First-principles data

According to r2SCAN meta-GGA, ZnBiP (#156) has a ΔH$_{f}$ of 0.12 eV per atom.
According to MACE-MPA-0 (machine-learned potential), monoclinic Cu8RhCoPt4 (P2/m, no. 10) (remark: without LO-TO splitting) has a top zone-centre optical mode of 238 cm-1.
According to r2SCAN meta-GGA, TiZr$_{2}$C$_{2}$ (#71) has a bulk modulus of 168 GPa.
According to LAK, cubic Pb2MnWO6 (lead manganese tungstate) (Fm-3m) has a maximum site-projected spin moment of 4.483 Bohr magnetons.
At the GGA-PBEsol level, Ti$_{3}$TaMg$_{2}$C$_{2}$ (#156) shows a calculated bandgap energy of 0.00 eV.
Experimentally, unstrained AgGaTe2 (chalcopyrite, I-42d) has a band gap of 1.32 eV (direct). According to HSE06 hybrid DFT, chalcopyrite silver gallium telluride (uniaxially strained by -1% along [110]) has a calculated lowest direct bandgap of 1.202 eV, a harmonic mean of the directional hole effective masses of 0.214 m0, a strain energy E$_{s}$ of 0.506 meV/atom and a uniaxial normal stress (compression negative) of -0.504 GPa.
At the r2SCAN meta-GGA level, CoZn$_{6}$Pd (#123) (at p = 10 GPa) shows a volumetric strain of -6.123 %.
At the optB88-vdW level, CsLiTeBr$_{4}$Cl$_{2}$ (#5) (at p = 4 GPa) shows an average electron effective mass of 0.88 m0.
According to r2SCAN meta-GGA, PbHg4S5 (I4/mmm) (at 1 GPa) has a volumetric strain of -1.428 %.
Measurements on C10H6N2O4 (P-1) at ambient pressure find a volume of 10.78 Å³/atom (diffraction). At the r2SCAN+D3(BJ) level, C10H6N2O4 (P-1) (at 4.5 GPa) shows an atomic volume of 8.3 Å3/atom.
At the SCAN+rVV10 level, Sr$_{2}$Sc$_{2}$O$_{5}$ (#123) (uniaxially strained by -3% along [100]) (remark: doubtful) shows a harmonic mean of the directional hole effective masses of 1.169 m0.
According to HSE12s, NbMoAs$_{4}$ (#10) (shear strain of +2.25% between the [010] and [001] directions) has a calculated bandgap energy of 0.00 eV.
At the r2SCAN-L level, LaCrCl$_{2}$F$_{4}$ (#139) (ferromagnetic configuration) shows a maximum site-projected spin moment of 2.773 Bohr magnetons.
At the rev-vdW-DF2+SOC level, Ce2PdPt5Al4 (Cmmm) (remark: doubtful) shows a density of electronic states g(E) within roughly 0.4 eV on either side of the Fermi level of 1.637 states/eV per atom.
At the GW (G0W0 from PBEsol) level, C$_{4}$HN$_{5}$ (#14) (uniaxially strained by +1.5% along [100]) shows a calculated lowest direct bandgap of 6.647 eV.
At the PBEsol+DMFT level, CaNiO$_{2}$ (#123) (at p = 4 GPa) shows a calculated bandgap energy of 0.00 eV.
At the rVV10 level, FeNbF$_{6}$ (#225) shows a density of electronic states g(E) within roughly 0.2 eV on either side of the Fermi level of 0.663 states/eV per atom, a spin polarization P close to the Fermi level of -100 %, a G$_{Hill}$ of 23.31 GPa, a VRH Young's modulus of 63.81 GPa, a stiffness matrix element C11 of 155.7 GPa and a stiffness matrix element C12 of 43.62 GPa.
According to r2SCAN meta-GGA, LiZrNiIn (#93) has a ΔH$_{f}$ of -0.21 eV per atom.
According to r2SCAN meta-GGA, NaBa2Fe2N3 (C2/c) has a ΔH$_{f}$ of -0.58 eV per atom.
At the MGGAC level, AuZnInSe$_{3}$ (#9) (ordered, space group P1, 71% unlike pairs) shows a calculated bandgap energy of 0.50 eV.
At the GGA-PBEsol level, CuScAlSe$_{2}$Te$_{2}$ (#5) shows a density of electronic states g(E) within roughly 0.2 eV on either side of the Fermi level of 0.190 states/eV per atom.
According to HSE06 hybrid DFT, MnCr$_{2}$SiSe$_{6}$ (#146) (biaxially strained by +1% in the (0001) plane) has a calculated bandgap energy of 0.80 eV.
According to HSE06 hybrid DFT, a two-dimensional crystal of C$_{3}$NH$_{5}$Cl (remark: doubtful: two programs disagree under PBEsol) has a harmonic mean of the directional hole effective masses of 2.722 m0.
At the DFT-LDA level, Rb$_{2}$Ga$_{2}$PbSn (#99) shows a real part of the complex refractive index at 589 nm of 3.154, a real part of the complex refractive index at 193 nm of 0.382 and an extinction coefficient at 193 nm of 1.454.
At the GGA-PBEsol level, MgLi$_{2}$GeS$_{4}$ (#121) shows a calculated lowest direct bandgap of 2.616 eV.
At the r2SCAN meta-GGA level, IrBiS (#198) (uniaxially strained by -3.6% along [001]) shows an atomic volume of 19.3 Å3/atom.
According to r2SCAN meta-GGA, PdPtSi2 (P4mm) has a reflectance at 589 nm of 47.39 %, a real part of the complex refractive index at 589 nm of 3.692, an extinction coefficient at 589 nm of 2.461, a real part of the complex refractive index at 193 nm of 2.021 and an extinction coefficient at 193 nm of 2.263.
At the HSE06 hybrid DFT level, ordered W$_{0.5}$Mo$_{0.5}$O$_{3}$ (#160) shows an atomic volume of 14.0 Å3/atom.
According to r2SCAN meta-GGA, Ca$_{2}$Cu$_{2}$ZnO$_{2}$S$_{2}$ (#139) has an a-axis length of 3.919 angstrom, a cell parameter along the c axis of 17.08 angstrom, a crystal density of 4.669 g/cm3, a nearest-neighbor distance averaged over all atoms of 2.270 angstrom, a smallest first-neighbour distance of oxygen of 1.959 angstrom and a largest O–ligand distance in the first coordination shell of 1.959 angstrom.
At the PET-MAD-S 1.6 (machine-learned potential) level, ordered Zr$_{0.25}$Ti$_{0.75}$O$_{2}$ (#6) (uniaxially strained by -2.4% along [010]) shows an atomic volume of 11.9 Å3/atom.
According to GGA-PBEsol, BiSbO$_{4}$ (bismuth antimonate) (#65) has a ΔH$_{f}$ of -1.36 eV per atom.
According to GGA-PBEsol, ordered Hf$_{2}$Fe$_{2}$CuRhAl$_{0.5}$In$_{1.5}$ (#42) (biaxially strained by +1% in the (001) plane) has a largest Al–ligand distance in the first coordination shell of 2.641 angstrom and a strain along the (001) plane normal of -1.235 %.